Simulation summary

Experiment gives BaVSe3 (P63/mmc) a volume of 24.87 Å³/atom (diffraction). Within r²SCAN, hexagonal BaVSe3 (P63/mmc) is found to have a volume of 25.4 Å³ per atom.
Within r²SCAN, Zn₂AuZr₂ (P4/mbm) is found to have a volume of 18.0 Å³ per atom.
La6GaSn (P4/mmm) was studied in r²SCAN, where its volume equals 31.2 Å³ per atom.
Within r2SCAN+rVV10, SnNpCl₅ (P2₁/m) is found to have a volume of 27.7 Å³ per atom.
Ga₂ZnMg₄ (R3̄m) was studied in r²SCAN, where its volume equals 19.8 Å³ per atom.
La5Ag4Ga (P4/mmm) was studied in r²SCAN, where its volume equals 27.6 Å³ per atom.
AlInZnY₂ (P2₁/m) was studied in r²SCAN, where its volume equals 23.5 Å³ per atom.
Within r²SCAN, InSc₂Se₄ (Cmcm) is found to have a volume of 23.8 Å³ per atom.
Pt₈Pd₃Rh (P1) was studied in r²SCAN, where its volume equals 15.1 Å³ per atom.
Zn₈AgSc₃ (R3m) was studied in r²SCAN, where its volume equals 16.1 Å³ per atom.
Within r²SCAN, Sr6SnSi2 (Immm) is found to have a volume of 35.9 Å³ per atom.
CsSn₂As₃O₁₂ (R3̄c) was studied in r²SCAN, where its volume equals 15.5 Å³ per atom.
Ni₄ZrHf₂Ge₂Si₂ (Immm) was studied in r²SCAN, where its volume equals 14.3 Å³ per atom.
Mn5Fe5Si2C2 (Cmcm) was studied in r²SCAN, where its volume equals 11.0 Å³ per atom.
RuMg₂Ca (Cmcm) was studied in r²SCAN, where its volume equals 22.1 Å³ per atom.
Within r2SCAN+rVV10, CsK3Na2Sb2 (P3m1) is found to have a volume of 39.0 Å³ per atom.